Computed values

CuAl2O4 (I41/amd), C substituting for Al, 1 in 8 by r2SCAN (remark: doubtful: it includes the strain energy of another functional's geometry) => substitution energy 6.95 eV
hexagonal ZrSe2 (zirconium diselenide) (P6_3mc), 2D slab, 2L by TASK => valence band maximum below the vacuum level 6.07 eV; vs measured: ZrSe2 (P-3m1): ionisation energy 6.12 eV (single crystal, (001) face, photoemission)
IrPt, (001) surface slab, ca. 8 Å thick, outermost iridium exchanged for rhodium by PBEsol => work function 5.45 eV
hexagonal Os2B3 (P6_3/mmc), Ag incorporated on the Os sublattice, substituted fraction x = 1/16 by r2SCAN => density of electronic states g(E) within roughly 0.4 eV on either side of the Fermi level 0.176 states/eV per atom
trigonal Mg2Sc3Pd4 (P-3m1) by r²SCAN+SOC => density of electronic states g(E) within roughly 0.2 eV on either side of the Fermi level 0.699 states/eV per atom
Ti8Ta (I4/mmm) by r²SCAN+D3(BJ)-ATM => mean atomic volume 17.2 Å³ per atom
orthorhombic MoWSe6 (Amm2) by r²SCAN+rVV10 => heat of formation -0.03 eV/atom
tetragonal Ba2CoAgN (P4/mmm), Fe incorporated on the Co sublattice, substituted fraction x = 1/6 by PBEsol (remark: doubtful: the cells may differ in a second way, such as a distortion that only some of them made, so their differences needn't come from the stated change) => substitution energy 0.32 eV
Heusler ScAg2In, Au incorporated on the Ag sublattice, substituted fraction x = 1/16 by SevenNet-0 (machine-learned potential) => substitution energy -0.70 eV
monoclinic lanthanum tantalate (P2_1/c) by WC (remark: doubtful: it includes the strain energy of another functional's geometry) => heat of formation -3.29 eV/atom
monoclinic Ga2Al3N5 (C2/m), (010) slab, 8.2 Å thick film by PBEsol => calculated electronic band gap 2.00 eV; vs measured: Ga2Al3N5 (alloy, P63mc): band gap 5.0 eV (film, 10 K, band-edge photoluminescence peak)
tetragonal Ti3Co2Cu (P4/mmm), (110) slab, 8.3 Å thick film by PBEsol => net magnetization 0.05 μ_B/atom
orthorhombic NbPt2 (Immm) by PBEsol => mean atomic volume 15.5 Å³ per atom; vs measured: volume 15.60 Å³/atom (diffraction)
trigonal Sn2GeSi (P-3m1), (10-10) slab, slab thickness 3.7 Å, H-passivated by HSE12s => calculated electronic band gap 0.96 eV
Ca2AuCuP2 (P-6m2) by HSE06 => density of electronic states g(E) within roughly 0.4 eV on either side of the Fermi level 0.161 states/eV per atom
D019 trititanium aluminide, Ag incorporated on the Al sublattice, substituted fraction x = 1/6 by r2SCAN => unit cell dimension a 5.742 angstrom, length of lattice vector c 4.662 angstrom, ⟨dNN⟩ (dopant site, 12-fold coordination) 2.889 angstrom, relative change in mean atomic volume 0.458 %
monoclinic IrSbAs (P2_1/c), (001) slab, 8.8 Å thick film by r²SCAN+D3(BJ)-ATM => work function 4.78 eV
trigonal Pb3Hf2TiO9 (P3m1) by DD-r²SCANH => calculated widest band gap in the vicinity of the Fermi level 4.332 eV, calculated energy gap between occupied and unoccupied states 4.332 eV
rhombohedral Ga5NP3As (R3m), (11-20) slab, 7.5 Å thick film by LDA => E_vac − E_CBM 4.34 eV
tetragonal TiNb (I4/mmm), (110) slab, 14.7 Å thick film by HSE06 => work function 3.39 eV
tetragonal Hf5Ru4In (P4/mmm) by PET-OMat-S (machine-learned potential) => mean atomic volume 18.2 Å³ per atom
TiNb2Ru6Al3 (Immm), (001) surface, 12.9 Å film by HSE06 => calculated electronic band gap 0.00 eV
trigonal Cd5ZnTe6 (P31m), (10-10) slab, 6.8 Å thick film by r2SCAN => E_vac − E_CBM 3.43 eV
β-Co2As2O7 (C2/m), (110) surface, 9.9 Å film by r²SCAN+rVV10 (remark: doubtful: the cells may differ in a second way, such as a distortion that only some of them made, so their differences needn't come from the stated change) => valence band maximum below the vacuum level 6.39 eV
rhombohedral Sc4Zn3Al (R-3m), (11-20) slab, 4.7 Å thick film by HSE12 => density of electronic states g(E) within roughly 0.2 eV on either side of the Fermi level 0.806 states/eV per atom
B1 niobium carbide, P incorporated on the C sublattice, substituted fraction x = 1/27 by r2SCAN => unit cell dimension a 4.507 angstrom, ⟨dNN⟩ (dopant site, 6-fold coordination) 2.424 angstrom, relative change in mean atomic volume 1.684 %
cubic Ba2MgSeO6 (Fm-3m), (110) slab, 11.2 Å thick film by PBEsol => valence band maximum below the vacuum level 5.54 eV
monoclinic Ba4Te2PS7 (Cm), middle one of the dopant pairs by PBEsol (remark: doubtful: the reference from which the result counts may be unsound) => E_int of the pair (< 0 for attraction) -0.856 eV
hexagonal Zr2RuGa3 (P6_3/mmc), neutral Ru vacancy, 36-atom simulation cell, with respect to the elemental phases by r²SCAN+SOC (remark: doubtful: it includes the strain energy of another functional's geometry) => defect formation enthalpy ΔHf 2.51 eV
tetragonal La2Ni2Sn (P4/mbm), (100) slab, 3.7 Å thick film by HSE12 => work function 2.30 eV
rhombohedral Sn2Ge3Se2Te3 (R3m), (11-20) slab, 4.2 Å thick film by HISS => E_vac − E_CBM 3.81 eV
monoclinic Y2Ni2Al3Ga (Cm) by PBEsol => calculated electronic band gap 0.00 eV